Crystal; Symmetry; System; measured; Method; Remark; Result
scheelite-type CaMoO4; I41/a; -; band gap 4.5 eV (tetragonal scheelite, single crystal, optical absorption); evGW0@r2SCAN; -; theoretical bandgap energy 6.10 eV
orthorhombic LaSmRh₄Si₄; Cmmm; ε_biax = -1% in the (010) plane; -; GGA-PBEsol; -; "density of states N(E) averaged over approximately EF ± 0.2 eV 1.249 states/eV per atom; spin polarization around the Fermi energy 65.87 %; average in-plane stress (tensile positive) -2.865 GPa"
tetragonal Mg₂Sc₂Hf; I4/mmm; -; -; PET-MAD-S 1.6 (machine-learned potential); -; "polycrystalline shear modulus in the Voigt-Reuss-Hill approximation 26.51 GPa; Hill-averaged Young's modulus 67.75 GPa; single-crystal elastic constant C11 102.6 GPa; single-crystal elastic constant C12 12.30 GPa; single-crystal elastic constant C13 40.58 GPa; single-crystal elastic constant C33 66.43 GPa"
Ti3TaRu3Co; P4mm; -; -; GGA-PBEsol; -; "polycrystalline shear modulus in the Voigt-Reuss-Hill approximation 96.38 GPa; Hill-averaged Young's modulus 252.9 GPa; single-crystal elastic constant C11 390.3 GPa; single-crystal elastic constant C12 134.5 GPa; single-crystal elastic constant C13 159.6 GPa; single-crystal elastic constant C33 333.9 GPa"
trigonal Mo₅S₆; P-31c; -; -; GGA-PBEsol; doubtful; heat of formation -0.64 eV/atom
orthorhombic LaPd; Pnma; cell parameters taken from PuPd; -; GGA-PBEsol; -; elastic-constant Debye temperature TD 163.5 K
CaSi2; I41/amd; -; band gap 0 eV (a metal, no gap); v2-sregTM; -; theoretical bandgap energy 0.00 eV
rhombohedral ScCoF₆; R-3; cell parameters taken from TlCoF₆; -; BEEF-vdW; -; "spin polarization around the Fermi energy -100 %; largest local spin magnetic moment μ_spin 3.133 μB"
TaNb2WSe8; P-6m2; -; -; PBEsol+DMFT; -; "highest long-lived on-site d-electron moment in the paramagnetic (PM) phase 0.266 μB; largest instantaneous d-shell magnetic moment 1.712 μB; m*/m_band 1.119"
gurimite (barium orthovanadate); -; uniaxially strained by -1% along [1-100]; unstrained Ba3V2O8 (R-3m): volume 15.79 Å³/atom (diffraction); GGA-PBEsol; -; cell volume per atom 15.4 Å^3/atom
trigonal iridium(III) iodide; P-31m; -; IrI3 (monoclinic, C2/m): density 7.4 g/cm³; r2SCAN+rVV10; -; "mass per unit volume 7.043 g/cc; mean nearest-neighbour (NN) spacing 2.671 Å; lattice parameter a 6.814 Å; unit-cell parameter c 6.719 Å; mean distance between the iridium site and the 6 closest atoms 2.671 Å"
monoclinic Cd₃Be₂STe₄; Cm; strained +4.5% in shear between [010] and [100]; -; WC; -; theoretical bandgap energy 1.03 eV
RaHg2P2; P-3m1; -; -; PET-MAD-S 1.6 (machine-learned potential); -; lowest zone-centre optic mode frequency (negative when imaginary) -36.12 cm^-1
cubic V₄N; Pm-3m; +1% biaxial strain parallel to (110), zero out-of-plane strain; -; MVS; -; density of states N(E) averaged over approximately EF ± 0.2 eV 1.198 states/eV per atom
hexagonal WCo₃; P-6m2; -; -; OFR2; -; "density of states N(E) averaged over approximately EF ± 0.2 eV 1.018 states/eV per atom; mean Fermi speed 2.970 10⁵ m/s; spin polarization around the Fermi energy -38.93 %; largest local spin magnetic moment μ_spin 1.718 μB"
tetragonal Pt₅Ni; P4/mmm; ISPIN = 1; -; HISS; -; density of states N(E) averaged over approximately EF ± 0.4 eV 1.034 states/eV per atom